Calculated properties

r2SCAN meta-GGA run on calcium triphosphide (space group C2/m) finished: average volume per atom = 20.3 Å3/atom
DFT (PBEsol) run on defect stannite zinc indium selenide finished: average volume per atom = 26.6 Å3/atom; vs experimental value: ZnIn2Se4 (I-4): volume = 26.60 Å³/atom (diffraction)